How well do first-principles methods describe NH4AlBP2O8(OH) (P21/c)?

Volume. Calculations give 9.34 Å³/atom with r²SCAN. Experiment gives 9.30 Å³/atom (295 K, diffraction).